compound & symmetry & case & experiment & method & result \\
\hline
wurtzite silicon carbide & - & -1.5% uniaxial strain along [0001] & unstrained SiC (3C, F-43m): smallest direct gap 6.0 eV (298 K) & HSE06 & calculated direct band gap 5.006 eV \\
monoclinic HgCd2MgS4 & Pm, #6 & +1.2% uniaxial strain along [001] & - & r2SCAN & calculated direct band gap 1.484 eV \\
Sc3AsS2Se4 & Cm & +2.25% uniaxial strain along [010] & - & MS-PBEl & calculated direct band gap 1.226 eV \\
rhombohedral CdBaSe2O6 & R-3, #148 & on the lattice of BaSrSe2O6 & - & r²SCANh+SOC & calculated direct band gap 5.018 eV \\
hexagonal ZnCdNa2P2 & P-6m2, #187 & - & - & TASK & calculated direct band gap 1.375 eV \\
orthorhombic Nb2Ta2AsN3 & Pmm2, #25 & -1.6% biaxial strain in the (001) plane & - & HSE06 & calculated direct band gap 0.807 eV; energy difference ΔE with respect to the unstrained lattice 12.86 meV/atom; average in-plane normal stress (+ tensile, − compressive) -10.76 GPa \\
triclinic Sn2PbZnP3Sb & P1, #1 & - & - & HSE06 & calculated direct band gap 1.116 eV \\
CsLiGeF6 & P312 & +3% biaxial strain in the (0001) plane, other dimensions held & - & HSE06 & calculated direct band gap 8.416 eV; energy difference ΔE with respect to the unstrained lattice 5.349 meV/atom; average in-plane normal stress (+ tensile, − compressive) 1.548 GPa \\
tetragonal dipotassium tellurate & I4/mmm, #139 & - & - & PBEsol & calculated direct band gap 1.940 eV \\
MgZnTe2 & P-4m2 & -2.25% biaxial strain in the (001) plane & - & TASK & calculated direct band gap 3.232 eV \\
orthorhombic Hf2GeTiO8 & Cmmm, #65 & - & - & r2SCAN & calculated direct band gap 2.151 eV \\
tetragonal AlIn2As2Sb & I-4m2, #119 & at 3 GPa & - & r2SCAN & calculated direct band gap 0.706 eV \\
monoclinic cadmium orthosilicate & C2/m, #12 & - & - & rSCAN & calculated direct band gap 1.426 eV \\
Sc2Te3 & R-3c & - & - & LDA & calculated direct band gap 0.338 eV \\
orthorhombic Al2In2As3Sb & Pmm2, #25 & - & - & GW (G0W0@r²SCAN) & calculated direct band gap 1.182 eV \\
monoclinic CuAgSr2S4 & C2/m, #12 & - & - & HSE06 & calculated direct band gap 1.213 eV \\
Pb4CdS3Se2 & R3m & - & - & MS-B86bl & calculated direct band gap 0.709 eV \\
monoclinic ZnN2 & C2/m, #12 & on the lattice of HgN2 & - & r2SCAN & calculated direct band gap 0.664 eV \\
rhombohedral Zn2BeMgS4 & R3m, #160 & - & - & HSE06 & calculated direct band gap 3.940 eV; direction-averaged hole mass m_h (harmonic mean) 0.551 m₀ \\
MoO3-II & P21/m & +1.5% uniaxial strain along [001], other dimensions held & MoO3 (orthorhombic alpha-MoO3, Pnma): smallest direct gap 3.2 eV (nanostructure, diffuse reflectance spectroscopy) & HISS+SOC & calculated direct band gap 4.948 eV \\
tetragonal HZO & P-42_1m, #113 & - & - & DD-RSH-CAM & calculated direct band gap 6.627 eV \\
monoclinic scandium tantalate & C2/m, #12 & - & - & r2SCAN & calculated direct band gap 4.692 eV \\
tetragonal BeMgSi2As4 & I-4, #82 & - & - & HSE06 & calculated direct band gap 1.788 eV \\
chalcopyrite ZGP & I-42d, #122 & - & smallest direct gap 2.34 eV (chalcopyrite, 298 K, at Gamma) & GW (G0W0@r²SCAN) & calculated direct band gap 1.973 eV \\